Simulation summary

BEEF-vdW gives the (100) face of tetragonal BaPtGe3 (barium platinum germanide) (I4mm) (6.8 Å slab) (remark: doubtful: it includes the strain energy of another functional's geometry) a surface energy σ of 0.69 J m-2.
LDA gives the Sc(Ti) defect in cubic Ti-Pt-Cu compound TiPtCu4 (F-43m) (substituted fraction x = 1/4) (remark: doubtful: it includes the strain energy of another functional's geometry) a substitutional energy of -0.70 eV.
HISS predicts that the (100) surface of RbLi2F3 (Immm) (3.8 Å film) has a computed minimum direct energy gap of 8.434 eV.
HSE06 gives the V(Co) (q = 0) defect (site 2 of 3) in hexagonal Co-Pd compound Co7Pd (P-6m2) (24-atom supercell, Co-rich conditions) (remark: doubtful: it includes the strain energy of another functional's geometry) an E_form of 0.43 eV.
r²SCAN gives the I(Br) defect (site 2 of 2) in monoclinic CaH2PbO2Br2 (Cm) (substituted fraction x = 1/8) a substitutional energy of 0.65 eV.
r²SCAN gives Pt substituting for In (site 1 of 2) in InSnSb (R3m) (1 in 8) a substitutional energy of -0.22 eV.
r²SCAN gives the F(O) defect (site 2 of 2) in a sheet of molybdenum dioxydichloride (MoO2Cl2) (substituted fraction x = 1/8) a substitutional energy of -0.84 eV.
r²SCAN predicts that monoclinic Pb6Sn2Te3S5 (Cm) has an electron band mass of 0.32 m0.
r²SCAN+SOC gives the trigonal Pt-Cu compound Pt3Cu2 (10-10) surface (P-3m1) (7.0 Å slab) (remark: doubtful: it includes the strain energy of another functional's geometry) a surface energy σ of 2.17 J m-2.
TM gives Al substituting for Hg (site 1 of 2) in CdHgSe2 (P1) (1 in 8) (remark: doubtful: it includes the strain energy of another functional's geometry) a substitutional energy of -1.01 eV.
r²SCAN gives monoclinic Ta3V2S8 (tantalum vanadium sulfide) (C2/m) a mean separation ⟨d⟩ between vanadium and its 6 closest neighbors of 2.475 angstrom and a mean separation ⟨d⟩ between tantalum and its 6 closest neighbors of 2.486 angstrom.
PBEsol predicts that the tetragonal Ca-Mg-Y-Zn compound CaMgYZn (110) surface (P4mm) (5.0 Å slab) has a surface energy σ of 0.84 J m-2.
PBEsol predicts that the Ti(Pt) (q = 0) defect in tetragonal Ti-Ir-Pt compound TiIrPt2 (P4/mmm) (cell size N_atoms = 32) has a N(E) within ~0.4 eV of EF of 0.533 states/eV per atom.
r²SCAN predicts that the (001) face of orthorhombic BaCu2S2 (barium copper sulfide) (Pnma) (15.3 Å slab) has an ionization potential of 3.06 eV.
HSE06 predicts that the tetragonal Fe-Pd-Ni compound Fe2PdNi (100) surface (I4/mmm) (3.6 Å slab) has a workfunction of 4.32 eV.
r²SCAN gives a neutral Ni-on-Si antisite in Y2NiAl4Si2 (I4/mmm) (36-atom cell) a mean outward relaxation of the nearest neighbours around the defect of -0.067 angstrom and a maximum host-atom displacement of 0.111 angstrom.
DD-r²SCANH predicts that monoclinic CuAg2TaSSe3 (Cm) has a computed band gap of 2.91 eV.
r²SCAN+D3(BJ) predicts that the Se(Te) defect in trigonal GeBiTe3 (P-31m) (substituted fraction x = 1/18) has a unit-cell parameter a of 7.333 angstrom, a lattice parameter c of 7.434 angstrom, an average distance from the dopant site to its nearest neighbor of 2.373 angstrom and a volumetric strain based on volume per atom of -0.892 %.
HSE06 gives tetragonal RaFAt (P4/nmm) a computed band gap of 4.02 eV.
r²SCAN predicts that Sn substituting for Nb in Nb4N5 (I4/m) (1 in 16) has a unit-cell parameter a of 6.916 angstrom, a lattice parameter c of 4.283 angstrom, a ⟨dNN⟩ (dopant site, 6-fold coordination) of 2.160 angstrom and a volumetric strain based on volume per atom of 1.155 %.
N12 gives tetragonal Ti-Pd compound Ti5Pd3 (P4/mmm) a N(E) within ~0.2 eV of EF of 0.877 states/eV per atom.
HSE06 gives tetragonal Au-Cu-In compound AuCuIn4 (P4/mmm) a N(E) within ~0.2 eV of EF of 0.298 states/eV per atom.
PBEsol gives trigonal La-Sc-Cu-Ni compound LaScCuNi3 (P3m1) an E_form of -0.28 eV per atom.
In experiments on the (111) surface of Pd (Fm-3m), the work function is 5.68 eV (single crystal, (111) face, photoelectron threshold yield in ultrahigh vacuum). optB88-vdW predicts that the (111) surface of Pd (Fm-3m) (13.4 Å film) has a workfunction of 5.34 eV.